Relaxed structures from a DFT study of Cd on Si's site in GeSi (F-43m); ordered model

They can include metastable forms, forms that only their symmetry keeps from distorting, and reference structures, such as a clean host or a free molecule. Many lattices were held, and may come from another functional.

A supercell with the defect (1 Cd, 32 Ge and 31 Si atoms, charge -2), relaxed in r2SCAN:
64
Lattice="0 11.1066 0 -11.1066 0 0 0 0 11.1066" pbc="T T T"
Ge -5.57 0.005 0.004
Ge -2.759 2.772 0.004
Ge -11.101 5.536 0.004
Ge -5.538 5.569 0.009
Ge -8.334 8.348 0.004
Ge -2.791 8.316 0.009
Cd -9.719 1.388 1.388
Si -4.165 1.388 1.389
Si -6.93 4.176 1.353
Si -1.401 4.176 1.425
Si -9.719 6.941 1.389
Si -4.165 6.941 1.389
Si -6.93 9.706 1.425
Si -1.401 9.706 1.353
Ge -2.759 0.005 2.771
Ge -5.57 2.772 2.771
Ge -0.056 2.834 2.833
Ge -8.334 5.536 2.771
Ge -2.791 5.569 2.766
Ge -11.101 8.348 2.771
Ge -5.538 8.316 2.766
Ge -8.272 11.05 2.833
Si -6.93 1.352 4.177
Si -1.401 1.424 4.177
Si -9.755 4.176 4.177
Si -4.167 4.158 4.159
Si -6.948 6.939 4.159
Si -1.383 6.943 4.159
Si -9.683 9.706 4.177
Si -4.163 9.724 4.16
Ge -11.101 0.005 5.536
Ge -8.334 2.772 5.535
Ge -5.557 5.549 5.548
Ge -2.772 8.335 5.549
Ge -5.538 0.01 5.568
Ge -2.791 2.767 5.568
Ge -11.096 5.568 5.568
Ge -8.339 8.316 5.567
Si -9.719 1.388 6.942
Si -4.166 1.388 6.942
Si -6.948 4.159 6.94
Si -1.383 4.158 6.944
Si -9.719 6.941 6.942
Si -4.165 6.941 6.942
Si -6.948 9.724 6.944
Si -1.383 9.724 6.94
Ge -8.334 0.005 8.347
Ge -2.791 0.01 8.315
Ge -11.101 2.772 8.347
Ge -5.538 2.767 8.315
Ge -2.772 5.549 8.334
Ge -8.339 5.569 8.315
Ge -11.096 8.316 8.315
Ge -5.557 8.335 8.334
Si -6.93 1.424 9.707
Si -1.401 1.352 9.707
Si -9.683 4.176 9.707
Si -4.163 4.158 9.725
Si -6.948 6.943 9.725
Si -1.383 6.939 9.725
Si -9.755 9.706 9.707
Si -4.168 9.724 9.725
Ge -8.272 2.835 11.049
Ge -0.057 11.05 11.049

A supercell with the defect (1 Cd, 108 Ge and 107 Si atoms, charge -2), relaxed in r2SCAN:
216
Lattice="0 16.6599 0 -16.6599 0 0 0 0 16.6599" pbc="T T T"
Ge -11.128 0.004 0.006
Ge -5.549 0.001 0
Ge -8.334 2.776 0.001
Ge -2.754 2.772 0.005
Ge -16.656 5.532 0.006
Ge -11.084 5.575 0.012
Ge -5.552 5.553 -0.001
Ge -13.884 8.326 0.001
Ge -8.321 8.339 0
Ge -2.776 8.329 -0.001
Ge -11.107 11.108 -0.001
Ge -5.563 11.097 -0.001
Ge 0.001 11.111 0
Ge -13.888 13.906 0.005
Ge -8.331 13.884 -0.001
Ge -2.8 13.86 0.01
Si -1.403 15.257 1.349
Cd -15.274 1.386 1.391
Si -9.728 1.387 1.39
Si -4.157 1.389 1.388
Si -12.48 4.179 1.355
Si -6.943 4.163 1.389
Si -1.409 4.184 1.427
Si -15.273 6.932 1.39
Si -9.701 6.959 1.386
Si -4.186 6.962 1.39
Si -12.496 9.717 1.389
Si -6.942 9.718 1.387
Si -1.388 9.719 1.388
Si -15.271 12.503 1.388
Si -9.698 12.474 1.39
Si -4.183 12.477 1.384
Si -12.476 15.25 1.427
Si -6.941 15.272 1.388
Ge -8.332 0.001 2.776
Ge -2.751 0.008 2.768
Ge -11.128 2.77 2.773
Ge -5.549 2.777 2.776
Ge -0.062 2.846 2.838
Ge -13.89 5.532 2.773
Ge -8.332 5.553 2.777
Ge -2.803 5.582 2.766
Ge -11.107 8.328 2.777
Ge -5.563 8.342 2.778
Ge 0.001 8.327 2.776
Ge -13.883 11.111 2.776
Ge -8.318 11.097 2.778
Ge -2.775 11.111 2.776
Ge -16.651 13.909 2.768
Ge -11.078 13.856 2.766
Ge -5.549 13.885 2.776
Ge -13.814 16.598 2.838
Si -12.475 1.35 4.186
Si -6.941 1.388 4.164
Si -1.402 1.428 4.179
Si -15.31 4.184 4.186
Si -9.728 4.155 4.157
Si -4.163 4.167 4.168
Si -12.505 6.931 4.157
Si -6.943 6.941 4.166
Si -1.391 6.94 4.168
Si -15.272 9.719 4.164
Si -9.719 9.717 4.166
Si -4.163 9.721 4.165
Si -12.493 12.497 4.168
Si -6.939 12.496 4.165
Si -1.377 12.507 4.153
Si -15.232 15.258 4.179
Si -9.72 15.269 4.168
Si -4.153 15.283 4.154
Ge -16.651 0.009 5.528
Ge -13.888 2.772 5.531
Ge -11.11 5.55 5.549
Ge -2.77 13.89 5.546
Ge -11.078 0.01 5.58
Ge -5.549 0.001 5.551
Ge -8.331 2.778 5.553
Ge -2.8 2.767 5.577
Ge -16.65 5.582 5.58
Ge -5.553 5.553 5.553
Ge -13.882 8.329 5.553
Ge -8.331 8.329 5.554
Ge -2.776 8.332 5.552
Ge -11.107 11.107 5.553
Ge -5.55 11.109 5.553
Ge 0.001 11.111 5.551
Ge -13.893 13.86 5.577
Ge -8.328 13.884 5.553
Si -15.271 1.389 6.933
Si -12.504 4.156 6.933
Si -6.943 4.165 6.942
Si -1.391 4.167 6.939
Si -9.722 6.938 6.939
Si -4.164 6.941 6.941
Si -12.494 9.717 6.942
Si -6.941 9.719 6.941
Si -1.389 9.721 6.94
Si -9.719 12.495 6.941
Si -4.16 12.5 6.937
Si -12.493 15.269 6.939
Si -6.939 15.271 6.94
Si -1.377 15.283 6.929
Si -9.698 1.386 6.963
Si -4.183 1.393 6.96
Si -15.274 6.962 6.963
Si -15.267 12.477 6.96
Ge -13.883 0.001 8.326
Ge -8.318 -0.001 8.34
Ge -2.775 0.001 8.326
Ge -11.107 2.778 8.329
Ge -5.563 2.777 8.339
Ge 0.001 2.777 8.326
Ge -13.882 5.553 8.329
Ge -8.332 5.553 8.329
Ge -2.776 5.553 8.33
Ge -11.107 8.328 8.329
Ge -5.553 8.33 8.329
Ge -0.001 8.342 8.34
Ge -13.883 11.097 8.339
Ge -8.33 11.107 8.329
Ge -2.776 11.109 8.327
Ge -11.107 13.884 8.33
Ge -5.55 13.884 8.327
Ge 0.001 13.885 8.326
Si -12.496 1.388 9.719
Si -6.942 1.389 9.719
Si -1.388 1.388 9.718
Si -15.272 4.163 9.719
Si -9.72 4.165 9.719
Si -4.165 4.165 9.719
Si -12.495 6.94 9.719
Si -6.942 6.94 9.719
Si -1.389 6.941 9.72
Si -15.271 9.718 9.719
Si -9.719 9.718 9.719
Si -4.164 9.719 9.718
Si -12.494 12.495 9.719
Si -6.941 12.496 9.718
Si -1.389 12.496 9.716
Si -15.272 15.272 9.718
Si -9.719 15.27 9.72
Si -4.163 15.271 9.716
Ge -11.107 -0.001 11.108
Ge -5.563 -0.001 11.095
Ge 0.001 0.001 11.109
Ge -13.884 2.776 11.111
Ge -8.321 2.777 11.098
Ge -2.776 2.778 11.107
Ge -11.108 5.552 11.108
Ge -5.552 5.553 11.108
Ge -0.001 5.553 11.108
Ge -13.883 8.339 11.098
Ge -8.331 8.329 11.107
Ge -2.777 8.329 11.108
Ge -11.107 11.108 11.108
Ge -5.553 11.107 11.107
Ge -0.001 11.097 11.095
Ge -13.882 13.884 11.107
Ge -8.331 13.883 11.108
Ge -2.776 13.884 11.105
Si -15.273 1.387 12.505
Si -9.701 1.391 12.478
Si -4.186 1.386 12.475
Si -12.495 4.165 12.5
Si -6.942 4.165 12.497
Si -1.38 4.155 12.505
Si -9.72 6.94 12.497
Si -4.163 6.938 12.498
Si -15.269 6.959 12.478
Si -12.495 9.718 12.497
Si -6.942 9.718 12.496
Si -1.389 9.717 12.496
Si -15.274 12.474 12.475
Si -9.722 12.497 12.498
Si -4.164 12.495 12.495
Si -12.505 15.28 12.505
Si -6.943 15.27 12.496
Si -1.391 15.269 12.496
Ge -13.89 0.004 13.905
Ge -8.332 -0.001 13.883
Ge -2.803 0.01 13.855
Ge -16.656 2.77 13.905
Ge -11.084 2.764 13.861
Ge -5.552 2.778 13.884
Ge -2.773 5.55 13.887
Ge -13.895 5.576 13.861
Ge -8.331 5.552 13.885
Ge -11.108 8.328 13.885
Ge -5.552 8.328 13.883
Ge -0.001 8.328 13.883
Ge -13.882 11.108 13.884
Ge -8.332 11.108 13.883
Ge -2.776 11.107 13.883
Ge -16.65 13.856 13.855
Ge -11.11 13.887 13.887
Ge -5.553 13.884 13.883
Si -1.409 1.35 15.252
Si -12.48 1.422 15.257
Si -6.943 1.388 15.273
Si -15.238 4.179 15.257
Si -9.723 4.165 15.271
Si -4.156 4.155 15.281
Si -12.495 6.936 15.271
Si -6.942 6.94 15.272
Si -1.38 6.931 15.281
Si -15.272 9.717 15.273
Si -9.72 9.718 15.272
Si -4.165 9.717 15.271
Si -12.504 12.504 15.281
Si -6.943 12.495 15.271
Si -1.391 12.497 15.269
Si -15.31 15.25 15.252
Si -9.728 15.28 15.281
Si -4.163 15.269 15.269
Ge -13.821 2.839 16.597
Ge -0.062 16.598 16.591

A supercell with the defect (1 Cd, 32 Ge and 31 Si atoms, charge -2), relaxed in HSE06 with r2SCAN's correction to the forces for the k-mesh:
64
Lattice="0 11.0927 0 -11.0927 0 0 0 0 11.0927" pbc="T T T"
Ge -5.563 0.006 0.004
Ge -2.755 2.769 0.004
Ge -11.087 5.53 0.004
Ge -5.53 5.563 0.008
Ge -8.323 8.338 0.004
Ge -2.788 8.305 0.008
Cd -9.708 1.385 1.388
Si -4.16 1.386 1.387
Si -6.92 4.173 1.352
Si -1.4 4.172 1.423
Si -9.707 6.932 1.387
Si -4.16 6.933 1.388
Si -6.921 9.692 1.423
Si -1.401 9.692 1.352
Ge -2.755 0.005 2.768
Ge -5.563 2.769 2.768
Ge -0.058 2.833 2.832
Ge -8.323 5.53 2.768
Ge -2.788 5.562 2.763
Ge -11.088 8.337 2.768
Ge -5.531 8.305 2.763
Ge -8.26 11.034 2.832
Si -6.921 1.35 4.174
Si -1.401 1.421 4.174
Si -9.742 4.172 4.174
Si -4.163 4.153 4.154
Si -6.94 6.93 4.154
Si -1.382 6.934 4.155
Si -9.672 9.692 4.174
Si -4.159 9.711 4.155
Ge -11.087 0.005 5.529
Ge -8.323 2.769 5.528
Ge -5.55 5.543 5.541
Ge -2.768 8.325 5.541
Ge -5.531 0.01 5.561
Ge -2.788 2.765 5.561
Ge -11.082 5.562 5.561
Ge -8.328 8.305 5.561
Si -9.707 1.386 6.934
Si -4.16 1.385 6.933
Si -6.94 4.153 6.931
Si -1.381 4.153 6.936
Si -9.708 6.933 6.933
Si -4.161 6.932 6.934
Si -6.94 9.712 6.936
Si -1.382 9.711 6.932
Ge -8.324 0.005 8.336
Ge -2.788 0.01 8.304
Ge -11.087 2.769 8.336
Ge -5.53 2.765 8.303
Ge -2.767 5.543 8.323
Ge -8.328 5.563 8.303
Ge -11.082 8.305 8.304
Ge -5.55 8.325 8.323
Si -6.92 1.422 9.693
Si -1.401 1.35 9.694
Si -9.671 4.173 9.693
Si -4.158 4.153 9.713
Si -6.94 6.935 9.713
Si -1.381 6.93 9.713
Si -9.742 9.692 9.694
Si -4.163 9.712 9.713
Ge -8.259 2.834 11.032
Ge -0.059 11.034 11.033

A supercell with the defect (1 Cd, 32 Ge and 31 Si atoms, charge -2), relaxed in PBEsol with r2SCAN's correction to the forces for the k-mesh:
64
Lattice="0 11.1205 0 -11.1205 0 0 0 0 11.1205" pbc="T T T"
Ge -5.578 0.005 0.004
Ge -2.761 2.776 0.004
Ge -11.115 5.542 0.004
Ge -5.546 5.575 0.009
Ge -2.794 8.326 0.009
Ge -8.345 8.359 0.004
Cd -9.733 1.388 1.392
Si -4.171 1.39 1.391
Si -6.94 4.181 1.354
Si -1.403 4.182 1.427
Si -9.731 6.949 1.391
Si -4.171 6.949 1.39
Si -6.939 9.718 1.427
Si -1.402 9.718 1.354
Ge -2.76 0.006 2.774
Ge -5.578 2.776 2.775
Ge -0.05 2.832 2.83
Ge -8.344 5.542 2.775
Ge -2.794 5.577 2.77
Ge -5.544 8.327 2.77
Ge -11.114 8.36 2.774
Ge -8.288 11.07 2.831
Si -6.939 1.353 4.183
Si -1.402 1.426 4.182
Si -9.767 4.181 4.183
Si -4.172 4.163 4.164
Si -6.957 6.948 4.164
Si -1.384 6.953 4.164
Si -9.695 9.718 4.182
Si -4.168 9.737 4.164
Ge -11.114 0.006 5.54
Ge -8.345 2.776 5.541
Ge -5.544 0.01 5.574
Ge -2.794 2.771 5.574
Ge -11.11 5.576 5.574
Ge -5.564 5.556 5.555
Ge -8.349 8.326 5.574
Ge -2.775 8.346 5.555
Si -6.958 4.163 6.949
Si -1.384 9.737 6.948
Si -9.731 1.389 6.951
Si -4.171 1.39 6.951
Si -1.384 4.163 6.953
Si -9.73 6.949 6.951
Si -4.17 6.95 6.951
Si -6.957 9.736 6.953
Ge -2.794 0.011 8.324
Ge -5.546 2.771 8.326
Ge -8.35 5.575 8.326
Ge -2.775 5.556 8.345
Ge -11.11 8.327 8.324
Ge -5.564 8.345 8.344
Ge -8.345 0.005 8.359
Ge -11.115 2.776 8.359
Si -6.94 1.426 9.72
Si -1.403 1.353 9.719
Si -9.694 4.181 9.72
Si -4.169 4.163 9.738
Si -1.384 6.948 9.738
Si -6.957 6.951 9.738
Si -9.768 9.718 9.719
Si -4.173 9.737 9.737
Ge -8.29 2.83 11.071
Ge -0.051 11.07 11.069
